DFT results

When Ba3NaSbO6 (R-3c, no. 167) is calculated with an estimate of Ce³⁺'s light (r2SCAN+U ΔSCF and a learned potential's force constants), the estimated Stokes shift of the Ce³⁺ emission is 0.33 eV and the estimated FWHM of each of the two Ce³⁺ emission bands at 300 K is 231 meV.
When the Bi_Si defect in Ga3SiCN3 (Pm, no. 6) is calculated with the study of a defect (r2SCAN, against HSE06's band edges), the defect formation energy at mid-gap under the most favorable growth conditions is 5.05 eV.
When the Ge3Te4(01-18) surface (R-3m, no. 166) is calculated with r²SCAN, the electron work function is 4.5 eV.
When PdNbTe5 (Pnma, no. 62) is calculated with r2SCAN+rVV10, the G is 16 GPa and the Young's modulus is 41 GPa.
When Cu3BiTe3 (R-3, no. 148) is calculated with HSE06, the computed band gap is 1.0 eV.
When Re2LaSi2 (Imma, no. 74) is calculated with r²SCAN, the bulk modulus B0 is 149 GPa.
We ran RPBE on the Chevrel-phase Mo6PrS8(11-20) surface and found that its E_ads(O) from RPBE is 0.25 eV, its E_ads(C) from RPBE is 3.31 eV and its RPBE adsorption energy difference E_ads(C) − E_ads(O) is 3.06 eV.
When the (102) surface of Ga4GeSb2Te (I-4) (against: water) is calculated with HSE06, as a correction to r2SCAN+rVV10, the ionization energy (HSE06) is 4.81 eV and the HSE06 electron affinity is 3.75 eV.
When the defect chalcopyrite Ga2ZnTe4(100) surface is calculated with r2SCAN+rVV10, the surface energy is 0.6 J/m2.
We ran r2SCAN+rVV10 on trigonal Te and found that its computed minimum direct band gap is 0.33 eV. In the lab, it shows a band gap of 0.33 eV.
When Pd3LaS4 (Pm-3n, no. 223) is calculated with r²SCAN, the crystal density is 6.28 g/cm³, the energy relative to competing phases is -40 meV/atom, the atomisation energy per atom is 4.63 eV/atom and the DOS at EF is 0.44 per eV per atom.
We ran an optimally tuned hybrid (PBE-based, with a spin-orbit correction) on B1 SrO and found that its computed lowest direct band gap minus fundamental band gap from the optimally tuned hybrid is 0.08 eV.
When the AlFeMn2(112) surface (Imm2, no. 44) is calculated with RPBE, the E_ads(N) from RPBE is -0.97 eV.
When TiAs2O7 (C2/c, no. 15) is calculated with HSE06, the computed band gap is 4.6 eV.
We ran r2SCAN+rVV10, Reuss's bound at 300 K on GaSb and found that its r2SCAN Reuss-averaged bulk modulus at 300 K is 54.4 GPa. Measurements on it find a bulk modulus of 56.3 GPa (zincblende).
We ran RPBE on the Ni4DyP3(102) surface (P4/mmm, no. 123) and found that its E_ads(C) from RPBE is 3.17 eV.